formula & space group & system & experiment & functional & remark & result \\
\hline
Sn5Ge4Si7 & Pm & point defect Al_Ge (site 2 of 4), Al doping level: 25% & - & hybrid DFT (HSE06) & - & calculated E_LUMO − E_HOMO 0.000 eV \\
SrSb2(110) & P21/m & film thickness 12.7 Å & - & hybrid DFT (HSE06) & - & DOS near E_F (about ±0.2 eV) 0.359 states/eV per atom \\
chalcopyrite CuInSe2 & - & point defect Co_In, substitution level 1/10 & undoped CuInSe2 (chalcopyrite, I-42d): band gap 1.04 eV (single crystal, 300 K, spectroscopic ellipsometry) & hybrid DFT (HSE06) & doubtful: the moment doesn't fit the electron count, so bands are partly filled on this k-mesh & calculated widest band gap in the vicinity of the Fermi level 0.772 eV; calculated E_LUMO − E_HOMO 0.000 eV; total spin magnetic moment of the cell 2.25 μ_B; maximum site-projected spin moment 2.497 μ_B \\
Sc2InAl3N6 & Pmm2 & - & - & DD-r²SCANH & - & calculated widest band gap in the vicinity of the Fermi level 2.714 eV; calculated E_LUMO − E_HOMO 2.714 eV \\
In6N3PAs2 & Cm & point defect P_N^{0} (site 1 of 3), supercell of 36 atoms & - & DFT (r2SCAN) & - & mean outward relaxation of the nearest neighbours around the defect 0.287 Å; maximum host-atom displacement 0.357 Å \\
Ca6As3O2 & Fmmm & point defect Ge_As (8-fold site), substitution level 1/9 & - & DFT (PBEsol) & - & ΔE_sub 2.10 eV \\
WTi5C4Si2 & P3m1 & point defect Ge_Si (next to 6 Ti), substitution level 1/8 & - & DFT (PBEsol) & - & ΔE_sub -0.06 eV \\
Ca2MgO3 & Immm & point defect P_O (site 2 of 2), substitution level 1/15 & - & DFT (LDA) & - & total spin magnetic moment of the cell 1 μ_B; maximum site-projected spin moment 0.266 μ_B \\
ZnIn2S4 & P-42m & - & ZnIn2S4 (R3m): volume 22.65 Å³/atom (diffraction) & hybrid DFT (HSE06) & - & average volume per atom 24.3 Å³ per atom \\
Ni3Pd3AgBi & Amm2 & - & - & WC & doubtful: it includes the strain energy of another functional's geometry & excess enthalpy over a mechanical mixture of P4/mmm Pd6AgBi and P4/mmm Ni6AgBi 33.22 meV per atom \\
Ta2WC3(001) & I4/mmm & film thickness 19.8 Å & - & HSE03 & - & DOS near E_F (about ±0.2 eV) 0.314 states/eV per atom \\
Mg4RhCu & I422 & (100) surface, 6.3 Å film & - & DFT (r2SCAN) & - & electron work function 3.43 eV \\
PdNiZnIn(110) & F-43m & film thickness 8.7 Å & - & DFT (r2SCAN) & - & ⟨d_NN⟩ 2.581 Å; slab thickness between the outermost nuclei 7.242 Å; minimum interatomic distance 2.502 Å \\
Ti3Mo2Zn & P4/mmm & - & - & hybrid DFT (HSE06) & doubtful: it includes the strain energy of another functional's geometry & E_form -0.10 eV atom⁻¹ \\
La2Rh2Au(100) & P4/mbm & film thickness 3.7 Å & - & r²SCAN+D3(BJ) & - & electron work function 2.70 eV \\
NiBiAsO5 & P-1 & - & - & PBEsol+DMFT & - & largest local d moment surviving at long times in the paramagnet 1.884 μ_B; max. d-shell μ_inst 1.916 μ_B \\
Sc2AlSi2 & Immm & - & - & DFT (r2SCAN) & - & length of lattice vector a 3.930 Å; b 5.518 Å; unit-cell parameter c 8.066 Å \\
Sc2InF7 & Cmmm & point defect v_F^{0} (site 2 of 3), supercell of 30 atoms & - & HISS & - & calculated E_LUMO − E_HOMO 1.763 eV; total spin magnetic moment of the cell 1 μ_B; maximum site-projected spin moment 0.084 μ_B \\
α-MoB2 & - & point defect Se_B, substitution level 1/16 & - & DFT (LDA) & - & ΔE_sub 5.86 eV \\
Nb2MoSi2 & P4/mbm & neutral Nb-on-Mo antisite, 30-atom cell & - & DFT (r2SCAN) & - & mean outward relaxation of the nearest neighbours around the defect 0.040 Å; maximum host-atom displacement 0.041 Å \\
La6Rh2CoPt & R3 & neutral H interstitial, 30-atom cell, from the pure elements & - & PET-OMat-S (machine-learned potential) & - & ΔE_f -0.57 eV \\
Fe2PtNi5 & Pbam & - & - & DFT (r2SCAN) & - & DOS near E_F (about ±0.4 eV) 0.655 states/eV per atom; spin polarization near E_F -57.63 %; maximum site-projected spin moment 3.225 μ_B \\
YInSe2 & R3m & - & - & HISS & - & average volume per atom 28.8 Å³ per atom \\
Sc2Se2Te & Immm & - & - & DFT (PBEsol) & without LO-TO splitting & top zone-centre optical mode 253 cm-1 \\